{"compound": "tetragonal rutile SnO2(101)", "system": "5.3 Å thick layer", "method": "PBEsol+D3(BJ)", "ionization potential (IP) [eV]": 7.1, "measured": "SnO2 (rutile, P42/mnm): ionisation energy 8.5 eV"}
{"compound": "trigonal Cs2SO3", "space_group": "P-3m1", "method": "r²SCAN+D3(BJ)", "computed band-gap energy [eV]": 4.6}
{"compound": "orthorhombic Ca3Pt3Cu", "space_group": "Cmcm", "system": "neutral Ca vacancy (14-fold site), supercell size: 42 atoms, reference: pure elements", "method": "HSE06 hybrid DFT", "remark": "doubtful: it includes the strain energy of another functional's geometry", "energy of formation [eV]": 3.1}
{"compound": "zinc-blende HgSe", "system": "Cr replacing Hg, site fraction 1/16", "method": "r2SCAN meta-GGA", "unit cell dimension a [Å]": 6.160, "mean dopant–neighbour distance over the 4 closest atoms [Å]": 2.501, "atomic volume change ΔΩ/Ω0 [%]": -1.144}
{"compound": "monoclinic ordered Ta1.25Nb0.75C", "space_group": "Cm", "system": "neutral C vacancy (next to 3 Nb and 3 Ta), supercell size: 36 atoms, reference: pure elements", "method": "r2SCAN meta-GGA", "energy of formation [eV]": 3.3}
{"compound": "rhombohedral ordered Hf0.75Ti0.25Te2", "space_group": "R-3m", "method": "r²SCAN+D3(BJ)", "unit cell dimension a [Å]": 7.848, "cell parameter along the c axis [Å]": 20.81, "crystal density [g/cm^3]": 7.201, "mean distance to the closest neighbouring atom [Å]": 2.833, "average spacing between neighboring layers [Å]": 6.935}
{"compound": "Zn5S2SeTe2", "space_group": "Cm", "system": "(010) surface, 4.0 Å film", "method": "HSE12", "computed minimum vertical band gap [eV]": 3.887}
{"compound": "trigonal MgZn7S4Se4", "space_group": "P3m1", "system": "I replacing Se (site 3 of 4), x_I = 25%", "method": "TASK", "total magnetization of the cell [Bohr magnetons]": 1, "largest single-site spin moment (m_max) [Bohr magnetons]": 0.372}
{"compound": "Zr4Co7Ge6", "space_group": "Im-3m", "system": "Sr substituting for Zr, 1 in 8", "method": "DFT (PBEsol)", "remark": "doubtful: the average over energy may be far from the value at the Fermi level itself, and can even change the other way", "DOS within ~0.4 eV of EF [states/eV per atom]": 0.514}
{"compound": "orthorhombic ordered Sn0.25Ge0.75Te", "space_group": "Amm2", "method": "rVV10", "remark": "doubtful: it relaxed to a cell whose proportions differ from the given one's by over 8%", "DOS within ~0.4 eV of EF [states/eV per atom]": 0.243, "maximum zone-centre vibrational frequency of the computational cell [1/cm]": 151.7, "ΔE_mix vs. I4/mmm GeTe and I4/mmm SnTe [meV/atom]": 7.901}
{"compound": "cubic Ba4CaSn3O12", "space_group": "Im-3m", "system": "neutral Ca-on-Sn antisite, 40 atoms/cell", "method": "OFR2", "DOS within ~0.4 eV of EF [states/eV per atom]": 0.826}
{"compound": "orthorhombic La2Pt3SnSi4", "space_group": "C222", "method": "DFT (PBEsol)", "DOS within ~0.4 eV of EF [states/eV per atom]": 0.296}
{"compound": "orthorhombic Pt5ZnAl2", "space_group": "Cmmm", "system": "neutral Zn vacancy, 32 atoms/cell", "method": "r²SCAN+rVV10", "DOS within ~0.4 eV of EF [states/eV per atom]": 0.320}
{"compound": "ScTi2Co3", "space_group": "P4/mmm", "method": "r2SCAN meta-GGA", "unit cell dimension a [Å]": 3.027, "cell parameter along the c axis [Å]": 9.207, "crystal density [g/cm^3]": 6.250, "mean distance to the closest neighbouring atom [Å]": 2.587, "mean separation ⟨d⟩ between scandium and its 14 closest neighbors [Å]": 2.884}
{"compound": "NiAs-type AlP", "space_group": "P6_3/mmc", "system": "Sb replacing Al, site fraction 1/18", "method": "DFT (PBEsol)", "DOS within ~0.4 eV of EF [states/eV per atom]": 0.144}
{"compound": "cubic Mg2NbIr", "space_group": "F-43m", "system": "neutral Mg-on-Nb antisite, 64 atoms/cell", "method": "DFT (PBEsol)", "computed largest Eg near the Fermi energy [eV]": 0.323, "computed E_LUMO − E_HOMO [eV]": 0.000}